Compound & Space group & experiment & Functional & Remark & Theoretical band gap Eg [eV] \\
\hline
Li2Si2O5 & P2/c & - & HSE06 & - & 7.09 \\
tetragonal Tl2ReTc3O16 & I-4 & - & r²SCAN+rVV10 & - & 0.59 \\
rhombohedral Pb2La15Ga2Al13O48 & R3 & - & r²SCANh & - & 4.56 \\
rhombohedral Sm3YPt4O14 & R-3m & - & HSE06 & 4f levels left out & 2.90 \\
orthorhombic Li2AgAs & Cmcm & - & HSE06 & - & 0.47 \\
Sr3Bi4Sb2O18 & P321 & - & an optimally tuned hybrid with spin-orbit coupling & - & 3.71 \\
hexagonal RbLiO & P6_3/mmc & - & HSE06 & - & 3.84 \\
TaNbHg & P4/nmm & - & r2SCAN & - & 0.00 \\
monoclinic Gd8AgGa7O24 & P2_1/c & - & HSE06 & - & 1.83 \\
monoclinic Li12Mg3Hf2Zr7N18 & C2/m & - & HSE06 & - & 2.44 \\
Hg9Zn11Se16S4 & I-4 & - & DD-r²SCANH with spin-orbit coupling & - & 1.28 \\
rhombohedral KZr4Ni2P3Te2 & R-3m & - & r2SCAN & - & 0.00 \\
triclinic BaMo2S3 & P-1 & - & r2SCAN & - & 0.92 \\
monoclinic K2MnPt9Si5 & C2 & - & PBEsol & - & 0.00 \\
Tl3TaTe4 & Pnma & - & r²SCAN+rVV10 & - & 1.59 \\
TlZn3RhSe5 & P3m1 & - & HSE06 & - & 1.59 \\
trigonal MgCd2O3 & P-3m1 & - & HSE06 & - & 1.70 \\
rhombohedral LaInO3 & R-3 & - & HSE06 & - & 3.51 \\
Ga27AsN26 & I-4m2 & - & HSE06 & - & 0.00 \\
orthorhombic NdRhO3 & Pnma & - & HSE06 & 4f levels left out & 2.64 \\
tetragonal Ba2SrH4(CN2) & P4/mbm & - & HSE06 & - & 3.11 \\
orthorhombic La2Pd & Pnma & - & r2SCAN & - & 0.00 \\
orthorhombic AlV2O4 & Cmmm & - & r2SCAN & - & 0.00 \\
2H-NbSe2 & - & band gap = 0 eV (a metal, no gap) & HSE06 & - & 0.00 \\
hexagonal HgZr4N3 & P6_3/mmc & - & r2SCAN & - & 0.00 \\
orthorhombic AgPS & Pnma & - & HSE06 & - & 0.89 \\
SrBe2P2 & I4/mmm & - & HSE06 & - & 1.32 \\
cubic Y3SbO6 & I2_13 & - & HSE06 & - & 3.53 \\
tetragonal K2MgB4N4H20 & I4_1/a & - & HSE06 & - & 6.33 \\
Ag4Mg8ZnAl3Te16 & P1 & - & r2SCAN & - & 0.00 \\
tetragonal Li2SrSiO4 & I-42m & - & HSE06 & - & 6.94 \\
CuAl2SnSiAs5 & P1 & - & r2SCAN & - & 1.01 \\